Computed values

Ba3IrSi3N3 [P63/m] was studied in r2SCAN, where its average volume per atom equals 28.0 Å³/atom.

Within r2SCAN, KGaGeAs2 [P63mc] is found to have a calculated smallest direct gap of 0.64 eV.

Sr2MnTeO6 [I4/m] was studied in r2SCAN+U, where its ΔH_f equals -2.42 eV per atom.

DyMg7 [Cmcm] was studied in PBE, where its density equals 2.87 g/cc, its energy relative to competing phases equals -1 meV atom⁻¹ and its electronic DOS g(E_F) equals 0.56 per eV per atom.

LuTa2O5N [C2] was studied in PBE, where its calculated E_gap equals 3.26 eV.

Within r2SCAN, ScFeC [P42/mmc] is found to have a transport spin polarization for the optimal current direction of 0.0 %, a maximum altermagnetic splitting ΔE_max of 0.00 eV, a mean altermagnetic spin-splitting energy ⟨ΔE⟩ of 0.000 eV and an energy by which the lowest altermagnetic ordering is favored over its best non-AM competitor of -96.2 meV per magnetic atom.

MgGa4 [Immm] was studied in PBE, where its average volume per atom equals 19.1 Å³/atom.

BiZnS2Cl [Pnma] was studied in r2SCAN, where its average volume per atom equals 21.7 Å³/atom.

Within r2SCAN, Al2Cr2S5 [P1] is found to have an average volume per atom of 19.8 Å³/atom.

Os2MnAl [Fm-3m] was studied in r2SCAN, where its ΔH_f equals -0.33 eV per atom.

Fe4HgSb12 [Im-3] was studied in r2SCAN, where its ΔH_f equals 0.05 eV per atom.

Within r2SCAN, YZnSi [I41md] is found to have a ΔH_f of -0.71 eV per atom.

Within r2SCAN, Tc2FeBe3 [P63/mmc] (NSP calculation) is found to have a density of 7.68 g/cc, a cohesive energy of 4.99 eV per atom and an electronic DOS g(E_F) of 0.316 per eV per atom.

Within r2SCAN, Fe11Co3Rh2 [Pm-3m] is found to have a max. atomic moment of 3.03 μ_B, a J_s of 2.30 T, an absolute spin polarisation at the Fermi level of 44 % and a ferromagnetic stabilization energy relative to the lowest competing magnetic order of 263 meV per magnetic atom.

Within HSE06, BaCuSe2 [Cmce] is found to have a calculated smallest direct gap of 0.85 eV.

BiNbO4 (bismuth niobate) [I41/amd] was studied in r2SCAN+rVV10, where its average volume per atom equals 15.5 Å³/atom. Measurements on BiNbO4 (P-1) find a volume of 13.55 Å³/atom (diffraction).

Within r2SCAN, TaCrGe [P-62m] (NSP calculation) is found to have an average volume per atom of 14.4 Å³/atom.

Na3SrBiO5 [P-1] was studied in r2SCAN, where its average volume per atom equals 14.3 Å³/atom.

Ni2(PO4)F [I41/amd] was studied in r2SCAN+U, where its average volume per atom equals 11.0 Å³/atom.

Within r2SCAN+rVV10, chalcopyrite MgSiP2 [I-42d] is found to have a ΔH_f of -0.52 eV per atom.

Within r2SCAN, BaCuAl4Ge2 [P4/mmm] is found to have a shear modulus of elasticity of 40 GPa and an E-modulus of 99 GPa.

Within r2SCAN, Sr8NiN [P-3m1] is found to have a density of 3.07 g/cc, an energy relative to competing phases of 33 meV atom⁻¹, a cohesive energy of 2.56 eV per atom and an electronic DOS g(E_F) of 0.53 per eV per atom.

Within PBE, Cs3Pr2Te5 [Pmm2] is found to have a ΔH_f of -1.29 eV per atom.

YCdGa [P63mc] was studied in LDA, where its density equals 7.18 g/cc and its electronic DOS g(E_F) equals 0.15 per eV per atom.